{"formula": "monoclinic GaAl3N3P", "sg": "Cm", "case": "-1.5% biaxial strain in the (010) plane", "xc": "DFT-r2SCAN", "distance from phosphorus to the furthest atom in its first coordination sphere [angstrom]": 2.224, "lattice strain perpendicular to the (010) planes [%]": 0.996}
{"formula": "tetragonal SrNi2B2N", "sg": "I4/mmm", "xc": "DFT-PBEsol", "remark": "doubtful: two programs disagree under PBEsol", "out-of-plane (c-axis) ρλ product [10⁻¹⁶ Ω m²]": 11.97}
{"formula": "tetragonal YPd5Sb", "sg": "P4/mmm", "xc": "DFT-HSE06", "C33 [GPa]": 183.9, "C44 [GPa]": 64.08, "Poisson's ratio (Voigt–Reuss–Hill average)": 0.341, "vL (polycrystal) [km/s]": 4.474, "polycrystalline transverse sound velocity [km/s]": 2.200, "Debye temperature derived from elastic moduli [K]": 280.7}
{"formula": "tetragonal HfRuNiSi2", "sg": "I-4m2", "xc": "DFT-r2SCAN", "ρ_calc [g/cc]": 9.189, "average nearest-neighbor distance ⟨dNN⟩ [angstrom]": 2.432, "lattice parameter along the a axis [angstrom]": 3.801, "c-axis lattice parameter [angstrom]": 9.869, "average Ru-site bond length (4 nearest neighbors) [angstrom]": 2.310}
{"formula": "NiAs-type CrTe", "sg": "P63/mmc", "experimental value": "ordered moment = 2.45 μB (NiAs type, for Cr)", "xc": "DFT-HSE06", "electronic density of states near the Fermi level (within about 0.2 eV) [states/eV per atom]": 0.268, "spin polarization around the Fermi energy [%]": 100, "highest spin magnetic moment among all atomic sites [μ_B]": 4.077}
{"formula": "cubic La4Se3S", "sg": "Pm-3m", "xc": "PET-OMAD-S (machine-learned potential)", "heat of formation [eV per atom]": -1.91}
{"formula": "orthorhombic Ga2Al2N3As", "sg": "Cmm2", "xc": "HISS", "theoretical energy band gap [eV]": 0.67}
{"formula": "trigonal WTaNb2C2", "sg": "P3m1", "xc": "DFT-r2SCAN", "out-of-plane (c-axis) ρλ product [10⁻¹⁶ Ω m²]": 13.67}
{"formula": "orthorhombic barium titanium sulfide", "sg": "Cmmm", "experimental value": "BaTiS3 (P63/mmc): volume = 22.92 Å³/atom (diffraction)", "xc": "DFT-HSE06", "V/N [Å³ per atom]": 22.5}
{"formula": "orthorhombic Rb4AuI3", "sg": "Cmmm", "xc": "PBEsol+D3", "V/N [Å³ per atom]": 45.8}
{"formula": "orthorhombic scandium vanadate", "sg": "Cmcm", "xc": "HSE06+BSE", "binding energy of the lowest zero-momentum exciton [eV]": 0.968, "excitation energy of the lowest-lying bright excitonic state [eV]": 3.822, "n_BSE(589 nm)": 2.190}
{"formula": "monoclinic Mg2HgZnSeTe3", "sg": "Cm", "xc": "DFT (LDA)", "conduction-band effective mass [m_e]": 0.05}